Calculated properties

DFT (PBEsol) run on DyFe4Lu (space group F-43m), -1.2% biaxial strain in the (001) plane finished: near-Fermi-level density of states (DOS, window half-width ≈ 0.2 eV) = 2.050 states/eV per atom, spin polarization ratio near the Fermi energy = 59.78 %, largest on-site spin moment = 4.995 Bohr magnetons, E_strained − E_unstrained = 8.588 meV/atom, average in-plane normal stress (+ tensile, − compressive) = -2.468 GPa
AM05 run on AgAlZn2 (space group F-43m) finished: near-Fermi-level density of states (DOS, window half-width ≈ 0.2 eV) = 0.388 states/eV per atom, avg. Fermi velocity v_F = 12.27 10⁵ m/s
DFT (PBEsol) run on BiPd (space group P63/mmc), +1.6% uniaxial strain along [1-100] finished: near-Fermi-level density of states (DOS, window half-width ≈ 0.2 eV) = 0.491 states/eV per atom, avg. Fermi velocity v_F = 8.401 10⁵ m/s, E_strained − E_unstrained = 0.921 meV/atom, uniaxial stress (+ tensile, − compressive) = 0.789 GPa
PW91 run on Ca2CuO4Sb (space group P4/mmm) finished: near-Fermi-level density of states (DOS, window half-width ≈ 0.2 eV) = 0.221 states/eV per atom
DFT (PBEsol) run on InZn3 (space group Pmm2) finished: near-Fermi-level density of states (DOS, window half-width ≈ 0.2 eV) = 0.341 states/eV per atom, avg. Fermi velocity v_F = 11.35 10⁵ m/s
DFT (PBEsol) run on B1 hafnium(III) nitride finished: near-Fermi-level density of states (DOS, window half-width ≈ 0.2 eV) = 0.300 states/eV per atom, avg. Fermi velocity v_F = 10.96 10⁵ m/s, Voigt–Reuss–Hill shear modulus = 168.8 GPa, Hill Young's modulus E_H = 424.4 GPa, second-order elastic constant C11 = 650.2 GPa, second-order elastic constant C12 = 112.2 GPa [measured: shear modulus = 202 GPa (cubic), Young's modulus = 420 GPa (ceramic, 298 K, stoichiometric, porosity unknown), C11 = 679 GPa (rock salt), C12 = 119 GPa (295 K, neutron scattering)]
vdW-DF-C09 run on AgCuInIr (space group Pmmm) finished: near-Fermi-level density of states (DOS, window half-width ≈ 0.2 eV) = 0.279 states/eV per atom, avg. Fermi velocity v_F = 6.756 10⁵ m/s
DFT (PBEsol) run on AuInNi (space group P6_3/mmc) finished: near-Fermi-level density of states (DOS, window half-width ≈ 0.2 eV) = 0.450 states/eV per atom
r²SCAN+rVV10 run on β-MgPd3 (space group Pm-3m) finished: near-Fermi-level density of states (DOS, window half-width ≈ 0.2 eV) = 0.895 states/eV per atom, avg. Fermi velocity v_F = 3.322 10⁵ m/s
SCAN run on D022 NbPd3, +1.6% biaxial strain in the (100) plane finished: near-Fermi-level density of states (DOS, window half-width ≈ 0.2 eV) = 0.442 states/eV per atom, avg. Fermi velocity v_F = 4.796 10⁵ m/s
rVV10 run on BCFeSc (space group P4mm) finished: near-Fermi-level density of states (DOS, window half-width ≈ 0.2 eV) = 0.556 states/eV per atom, spin polarization ratio near the Fermi energy = -45.80 %, largest on-site spin moment = 1.374 Bohr magnetons
PW91 run on AgCuAu (space group I4mm), on the lattice of AgCuIn finished: near-Fermi-level density of states (DOS, window half-width ≈ 0.2 eV) = 0.297 states/eV per atom, avg. Fermi velocity v_F = 10.78 10⁵ m/s
DFT-LDA run on NbNi3 (space group Pm-3m), at 7.5 GPa finished: near-Fermi-level density of states (DOS, window half-width ≈ 0.2 eV) = 1.654 states/eV per atom, avg. Fermi velocity v_F = 1.658 10⁵ m/s, largest on-site spin moment = 0.000 Bohr magnetons
revPBE+D3(BJ) run on eta2-AlCu, +1.6% uniaxial strain along [100] finished: near-Fermi-level density of states (DOS, window half-width ≈ 0.2 eV) = 0.206 states/eV per atom
rSCAN run on CSTi2 MAX phase finished: near-Fermi-level density of states (DOS, window half-width ≈ 0.2 eV) = 0.245 states/eV per atom
r2SCAN meta-GGA run on Cu3Sn (space group P6_3/mmc) (remark: doubtful) finished: near-Fermi-level density of states (DOS, window half-width ≈ 0.2 eV) = 0.281 states/eV per atom
DFT-LDA run on Ru3Ge2 (space group P-6m2) (remark: doubtful: the average over energy may be far from the value at the Fermi level itself, and can even change the other way) finished: near-Fermi-level density of states (DOS, window half-width ≈ 0.2 eV) = 1.166 states/eV per atom
SCAN run on CN2Nb2Zr (space group Immm), on the lattice of TaNb2CN2 finished: near-Fermi-level density of states (DOS, window half-width ≈ 0.2 eV) = 0.375 states/eV per atom
PBE+SOC run on InNaO (space group P4/mmm), -0.75% biaxial strain in the (001) plane finished: near-Fermi-level density of states (DOS, window half-width ≈ 0.2 eV) = 0.222 states/eV per atom, avg. Fermi velocity v_F = 5.262 10⁵ m/s
DFT (PBEsol) run on CCrMo2N2 (space group Imm2) finished: near-Fermi-level density of states (DOS, window half-width ≈ 0.2 eV) = 0.551 states/eV per atom, spin polarization ratio near the Fermi energy = 29.35 %, largest on-site spin moment = 2.209 Bohr magnetons
LDA+SOC run on β-nickel diarsenide finished: near-Fermi-level density of states (DOS, window half-width ≈ 0.2 eV) = 0.396 states/eV per atom
rev-vdW-DF2 run on PbSnSe3 (space group R3m) finished: near-Fermi-level density of states (DOS, window half-width ≈ 0.2 eV) = 0.286 states/eV per atom
DFT-LDA run on AlBNP (space group P3m1) finished: near-Fermi-level density of states (DOS, window half-width ≈ 0.2 eV) = 0.205 states/eV per atom
DFT (PBEsol) run on CSiSnTa (space group Pmm2), at 10 GPa finished: near-Fermi-level density of states (DOS, window half-width ≈ 0.2 eV) = 0.488 states/eV per atom, avg. Fermi velocity v_F = 4.202 10⁵ m/s
DFT (PBEsol) run on Hf2N4TiZr (space group R3m), +1.5% uniaxial strain along [11-20], other dimensions held finished: near-Fermi-level density of states (DOS, window half-width ≈ 0.2 eV) = 0.320 states/eV per atom, E_strained − E_unstrained = 3.515 meV/atom, uniaxial stress (+ tensile, − compressive) = 7.020 GPa
rev-vdW-DF2 run on AuO2F6 (space group P-1), -2% uniaxial strain along [100] (remark: doubtful: the average over energy may be far from the value at the Fermi level itself, and can even change the other way) finished: near-Fermi-level density of states (DOS, window half-width ≈ 0.2 eV) = 0.969 states/eV per atom
rVV10 run on TaAsI (space group R3m), at 1 GPa (remark: doubtful: the average over energy may be far from the value at the Fermi level itself, and can even change the other way) finished: near-Fermi-level density of states (DOS, window half-width ≈ 0.2 eV) = 0.508 states/eV per atom
r2SCAN meta-GGA run on ε-titanium(II) hydride (space group I4/mmm), +1% biaxial strain in the (110) plane finished: near-Fermi-level density of states (DOS, window half-width ≈ 0.2 eV) = 0.363 states/eV per atom, avg. Fermi velocity v_F = 2.457 10⁵ m/s, E_strained − E_unstrained = 0.314 meV/atom, average in-plane normal stress (+ tensile, − compressive) = 0.331 GPa
DFT (PBEsol) run on FePt2 (space group I4/mmm) finished: near-Fermi-level density of states (DOS, window half-width ≈ 0.2 eV) = 0.746 states/eV per atom, avg. Fermi velocity v_F = 5.028 10⁵ m/s, spin polarization ratio near the Fermi energy = -19.89 %, largest on-site spin moment = 2.939 Bohr magnetons
PBE+SOC run on AuNiPdSn (space group P3m1) finished: near-Fermi-level density of states (DOS, window half-width ≈ 0.2 eV) = 0.518 states/eV per atom, avg. Fermi velocity v_F = 4.497 10⁵ m/s
r²SCAN+SOC run on GaInTe3 (space group R32) (remark: doubtful) finished: near-Fermi-level density of states (DOS, window half-width ≈ 0.2 eV) = 0.058 states/eV per atom
DFT (PBEsol) run on CGeSi2 (space group P-4m2) finished: near-Fermi-level density of states (DOS, window half-width ≈ 0.2 eV) = 0.221 states/eV per atom, avg. Fermi velocity v_F = 5.187 10⁵ m/s